compound & symmetry & system & functional & remark & result & lab value \\
\hline
Ti$_{6}$Al$_{2}$C & Fm-3m & - & PBEsol & without LO-TO splitting & highest phonon wavenumber at q = 0 (without LO–TO splitting) 623 1/cm & - \\
CsRbPb2Br6 & P4/mmm & - & SCAN & doubtful: it includes the strain energy of another functional's geometry & ΔE$_{mix}$ vs. Pm-3m CsPbBr$_{3}$ and Pm-3m RbPbBr$_{3}$ -0.105 meV atom⁻¹ & - \\
Ni$_{5}$Cu$_{3}$In$_{4}$ & P3m1 & Sn substitutional on In (Sn$_{In}$) (next to 3 Cu, 3 In and 8 Ni), 1 in 12 & PBEsol & - & N(E) within ~0.4 eV of E$_{F}$ 0.555 states/eV per atom & - \\
MgRuAs & Pnma & neutral interstitial O atom (O$_{i}$), 24-atom cell & r2SCAN & - & largest host-atom relaxation distance 0.308 Å & - \\
Cd$_{2}$Zn$_{2}$Se$_{3}$Te & Pm & neutral Cd on the Te site (Cd$_{Te}$) (next to 1 Cd and 3 Zn), 32-atom cell, from the pure elements & r2SCAN+D4 & doubtful: it includes the strain energy of another functional's geometry & E$_{f}$ 3.35 eV & - \\
SrPd2InSn & - & (100) film, about 9 Å thick (on the ordered crystal's own axes), with Ge for the outermost Sn & r2SCAN & - & N(E) within ~0.2 eV of E$_{F}$ 0.562 states/eV per atom & - \\
OsSi$_{2}$ & Cmce & - & HSE06 & doubtful: it includes the strain energy of another functional's geometry & ΔH$_{f}$ -0.58 eV per atom & formation enthalpy = -24.6 kcal/mol (298 K) \\
CoPt$_{3}$ & P4/mmm & - & LDA & - & net magnetic moment μ 0.69 μB per atom & Co0.25Pt0.75 (Pm-3m): saturation moment per atom = 0.61 μB \\
NbSi$_{3}$C$_{4}$ & Pm & neutral C on the Si site (C$_{Si}$) (site 1 of 6), 32-atom cell & HSE06 & - & N(E) within ~0.4 eV of E$_{F}$ 0.129 states/eV per atom & - \\
Y$_{6}$GaSn$_{2}$ & P-62m & - & HSE06 & doubtful: it includes the strain energy of another functional's geometry & ΔH$_{f}$ -0.65 eV per atom & - \\
Mn$_{4}$GeS$_{8}$ & F-43m & (001) surface, 4.6 Å film & PBEsol+DMFT & - & maximum PM-phase persistent d-shell moment 3.805 μB; largest instantaneous d-electron local moment 3.936 μB & - \\
SrCaSn$_{2}$Te$_{4}$ & P2/m & neutral Sn on the Te site (Sn$_{Te}$) (next to 2 Ca, 3 Sn and 1 Sr), 32-atom cell & r2SCAN & - & mean radial shift ⟨Δr⟩ of the defect's first neighbours (negative if inward) -0.049 Å; largest host-atom relaxation distance 0.266 Å & - \\
HfPd3 & R-3m & - & LDA & doubtful: it includes the strain energy of another functional's geometry & ΔH$_{f}$ -0.90 eV per atom & HfPd3 (P63/mmc): formation enthalpy = -354 kJ/mol (powder, direct synthesis calorimetry) \\
SrPtIn & - & (001)-oriented slab, about 14 Å thick (on the ordered crystal's own axes) & HSE06 & - & E$_{vac}$ − E$_{F}$ 3.56 eV & - \\
LaBi3Fe4O12 & Pm & neutral Fe-on-Bi antisite (site 2 of 3), 40-atom cell & r2SCAN0 & - & calculated width of the largest electronic gap close to E$_{F}$ 3.352 eV; calculated occupied-unoccupied gap 3.352 eV; net μ$_{spin}$ per cell 45 μB; maximum local spin moment 4.253 μB & - \\
Y$_{3}$AgIn$_{3}$Ge$_{2}$ & P31m & neutral In vacancy (V$_{In}$), 27-atom cell & OFR2 & - & N(E) within ~0.4 eV of E$_{F}$ 0.494 states/eV per atom & - \\
Au$_{2}$Cu$_{3}$Zn$_{3}$ & Pmmm & Cd substitutional on Cu (Cd$_{Cu}$) (next to 4 Au, 4 Cu and 4 Zn), 1 in 12 & HSE06 & doubtful & N(E) within ~0.4 eV of E$_{F}$ 0.208 states/eV per atom & - \\
Zr$_{2}$SbP & P6$_{3}$/mmc & Sc substitutional on Zr (Sc$_{Zr}$), 1 in 16 & r2SCAN & - & a 3.842 Å; c 13.34 Å; mean dopant–neighbour distance over the 3 closest atoms 2.618 Å; per-atom volume change ΔV/V$_{0}$ 0.082 % & - \\
Ag2HfCl6 & P-31m & - & rVV10 & without LO-TO splitting & highest phonon wavenumber at q = 0 (without LO–TO splitting) 302 1/cm & - \\
Sr$_{4}$Ca$_{3}$ & I4/mmm & (101) surface, 9.1 Å film & r2SCAN & - & N(E) within ~0.2 eV of E$_{F}$ 1.402 states/eV per atom & - \\
petedunnite (CaZnSi$_{2}$O$_{6}$) & - & Ge substitutional on Si (Ge$_{Si}$), 1 in 8 & r2SCAN+rVV10 & - & calculated width of the largest electronic gap close to E$_{F}$ 4.624 eV; calculated occupied-unoccupied gap 4.624 eV & - \\
CdSn$_{3}$Se$_{4}$ & R-3m & neutral Se on the Sn site (Se$_{Sn}$) (site 2 of 2), 32-atom cell, from the pure elements & PET-MAD-S 1.6 (machine-learned potential) & - & E$_{f}$ 1.64 eV & - \\
BaCoTe2O8 & C2/m & (100) surface, 4.2 Å film & PBEsol & - & net magnetic moment μ 0.08 μB per atom & - \\
GdNi2O4 & I41/a & - & PBEsol & - & N(E) within ~0.4 eV of E$_{F}$ 0.615 states/eV per atom; near-E$_{F}$ spin polarization -43.04 %; maximum local spin moment 6.871 μB & - \\
Ti$_{2}$NiP & P2$_{1}$/m & - & MACE-MPA-0 (machine-learned potential) & - & lowest zone-center optical phonon frequency (negative if imaginary) 110.2 1/cm & - \\
SrSiVBiO$_{8}$ & P3 & - & PBEsol & doubtful: the cell and its end members may not have kept one structure & ΔE$_{mix}$ vs. P-3 SrSiV$_{2}$O$_{8}$ and P-3 SrSiBi$_{2}$O$_{8}$ 34.89 meV atom⁻¹ & - \\
Ga$_{2}$Al$_{2}$NP$_{3}$ & Cm & (010) surface, 5.5 Å film & WC & - & calculated band gap 0.57 eV & - \\
Au$_{6}$InSn$_{3}$ & Cmc2$_{1}$ & - & optPBE-vdW & - & N(E) within ~0.4 eV of E$_{F}$ 0.357 states/eV per atom & - \\
Rb$_{2}$Cd$_{5}$As$_{4}$ & Cmcm & In substitutional on Cd (In$_{Cd}$) (site 3 of 3), 1 in 20 & vdW-DF2 & - & calculated occupied-unoccupied gap 0.000 eV & - \\
ScSeS & C2/m & (001) surface, 20.2 Å film & HSE06 & - & mean nearest-neighbour distance 2.469 Å; film thickness measured between the outermost atomic centers 18.27 Å; minimum nearest-neighbour distance 2.356 Å & - \\
La2Pt3Zn2 & P21/m & Li substituting for Zn, 1 in 8 & PBEsol & - & N(E) within ~0.4 eV of E$_{F}$ 0.493 states/eV per atom & - \\
NaLiZnTe$_{2}$ & P3m1 & (11-20) surface, 6.6 Å film & r2SCAN+SOC & - & calculated band gap 2.14 eV & - \\